Computed values

## calcium antimonide in #164
LDA results
calculated minimum direct band gap: 0.834 eV

## GeC in P-6m2, -3% biaxial strain in the (0001) plane, other dimensions held
HSE06 results
calculated minimum direct band gap: 3.141 eV

## Hg2ZnSSe2 in #44
HSE06 results
calculated minimum direct band gap: 0.637 eV

## CsYSnCl6 in #149
HSE06 results
calculated minimum direct band gap: 4.911 eV

## Mg2In2Se3Te2 in #164
HSE06+D3(BJ) results
calculated minimum direct band gap: 2.039 eV
directional harmonic mean hole mass ⟨1/mh*⟩⁻¹: 0.333 mₑ

## MgMoN2 in #194, at 3 GPa
B3PW91 results
calculated minimum direct band gap: 2.802 eV

## BaCaZnSb2 in #36
HSE06 results
calculated minimum direct band gap: 0.816 eV

## Na2BaSrSb2 in #115
DD-r2SCANH results
calculated minimum direct band gap: 2.516 eV

## α-cristobalite SiO2 in P41212, -0.5% biaxial strain in the (001) plane
DD-RSH-CAM results
calculated minimum direct band gap: 10.84 eV
measured: unstrained SiO2 (P42/mnm): optical gap 8.75 eV (single crystal, 290 K, optical absorption threshold)

## KAg3HfSe4 in P-43m
GW (G0W0 from HSE06) results
calculated minimum direct band gap: 3.190 eV

## 1T-SnSe2 in P-3m1, +2% uniaxial strain along [0001], other dimensions held
HSE06+D3(BJ) results
calculated minimum direct band gap: 1.869 eV
measured: unstrained SnSe2 (CdI2 type, P-3m1): smallest direct gap 1.62 eV (single crystal, 300 K, forbidden direct transitions, optical absorption edge)

## Sr3S2Se in #164
HSE06 results
calculated minimum direct band gap: 3.698 eV

## HfTi2Pt4Bi4 in #121
HSE06 results
calculated minimum direct band gap: 1.302 eV

## YFI2 in P63/mmc, +3% biaxial strain in the (11-20) plane, other dimensions held
DD-RSH-CAM results
calculated minimum direct band gap: 4.669 eV

## Cs2NaAsBr2Cl4 in I4/mmm
DD-r2SCANH results
calculated minimum direct band gap: 5.014 eV

## NaK2OCl in #127
HSE06 results
calculated minimum direct band gap: 2.702 eV